Task: estimate the SevenNet-l3i5 (machine-learned potential) result for ordered Si0.5Sn0.5 (P63/mmc).
Answer: volume per atom 23.1 Å³/atom

Q: What does DFT-PBE give for CoSb3 skutterudite (uniaxial strain ε = +1.5% along [111])?
A: The energy difference ΔE with respect to the unstrained lattice is 2.019 meV/atom and the uniaxial tensile stress (negative in compression) is 1.854 GPa.

Task: estimate the MACE-MPA-0+D3(BJ) (machine-learned potential) result for BaSrOSe (P4/mmm).
Answer: volume per atom 26.7 Å³/atom

Q: What does vdW-DF2 give for Mn2NiCd (P4/mmm) (at the lattice parameters of Mn2NiAg)?
A: The average DOS within approximately ±0.2 eV of the Fermi level is 0.874 states/eV per atom, the average Fermi velocity is 3.141 10⁵ m/s, the near-E_F spin polarization is -63.19 % and the highest spin magnetic moment among all atomic sites is 3.514 μ_B.

Task: estimate the DFT-PBE result for LaCrGe3 (P63/mmc).
Answer: volume per atom 19.2 Å³/atom
Experimentally, it has a volume of 19.20 Å³/atom (295 K, diffraction).

Q: What does DFT-PBEsol give for PtCu4Al2 (R3m) (uniaxial strain ε = -1.6% along [0001])?
A: The average DOS within approximately ±0.2 eV of the Fermi level is 0.329 states/eV per atom, the energy difference ΔE with respect to the unstrained lattice is 1.975 meV/atom and the uniaxial tensile stress (negative in compression) is -3.048 GPa.

Q: What does SevenNet-l3i5 (machine-learned potential) give for ZnSn3 (P63/mmc)?
A: The enthalpy of formation is 0.11 eV per atom.

Q: What does DFT-PBEsol give for ordered Rb0.5Li0.5Au (P4/mmm) (at a pressure of 8 GPa)?
A: The a-axis length is 3.068 Å, the cell parameter along the c axis is 7.764 Å, the ρ_calc is 11.05 g/cc, the average nearest-neighbor distance is 2.719 Å, the shortest Au–neighbor distance in the first coordination shell is 2.602 Å and the first-shell Au bond distance (max.) is 2.874 Å.

Task: estimate the MS2 result for a sheet of GeSSe (on the lattice of SnSSe) (remark: doubtful).
Answer: ionisation energy 6.96 eV

Task: estimate the DFT (LDA) result for MoReS4 (P-3m1).
Answer: average DOS within approximately ±0.4 eV of the Fermi level 0.433 states/eV per atom

Task: estimate the HSEsol result for a 2D form of CuF2 (biaxial in-plane strain ε = +2.4%).
Answer: theoretical electronic band gap 4.58 eV

Task: estimate the DFT-r2SCAN result for AlBN2 (Pmmn) (at a pressure of 4 GPa).
Answer: theoretical minimum vertical band gap 4.131 eV

Task: estimate the HSE06@PBE result for KLaSn2O6 (Amm2) (+2% biaxial strain in (010), no Poisson relaxation).
Answer: theoretical electronic band gap 2.23 eV

Q: What does PBE+U give for a 2D form of FeBrCl?
A: The highest spin magnetic moment among all atomic sites is 3.747 μ_B.

Q: What does DFT (LDA) give for HfSnS2Se2 (P3m1) (+2% biaxial strain in (0001), no Poisson relaxation)?
A: The theoretical minimum vertical band gap is 0.710 eV.

Task: estimate the rSCAN result for SiGeP2O (P21).
Answer: orientationally averaged effective hole mass (harmonic average) 0.766 mₑ

Task: estimate the rev-vdW-DF2 result for SnBr2 (Pnma) (at the lattice parameters of SnCl2) (remark: doubtful).
Answer: orientationally averaged effective hole mass (harmonic average) 1.887 mₑ

Task: estimate the DFT-PBEsol result for ordered Sc0.5In0.5N (C2/m).
Answer: volume per atom 11.9 Å³/atom

Task: estimate the DFT-PBEsol result for MnS (R-3m) (-3.6% biaxial strain in (0001), no Poisson relaxation).
Answer: average nearest-neighbor distance 2.459 Å, shortest Mn–neighbor distance in the first coordination shell 2.459 Å and first-shell Mn bond distance (max.) 2.459 Å

Task: estimate the DFT-PBE result for CoCu3 (Cmmm) (biaxial ε_∥ = +1.5%, (001) plane).
Answer: highest spin magnetic moment among all atomic sites 1.419 μ_B

Task: estimate the rev-vdW-DF2 result for VGe2Sb (P3m1) (at 6 GPa).
Answer: volume per atom 20.6 Å³/atom

Q: What does DFT-PBE give for La2FeCo17Ge8 (Fmmm)?
A: The highest spin magnetic moment among all atomic sites is 2.120 μ_B.

Task: estimate the DFT-PBEsol result for CoNi4Si10 (Immm).
Answer: first-shell Ni bond distance (max.) 2.345 Å

Task: estimate the MACE-MPA-0 (machine-learned potential) result for InScSe3 (P63/mmc).
Answer: shear modulus (VRH average) 12.12 GPa, Young's modulus E in the Hill approximation 33.80 GPa, c11 76.18 GPa, c12 68.81 GPa, c13 24.63 GPa and c33 95.47 GPa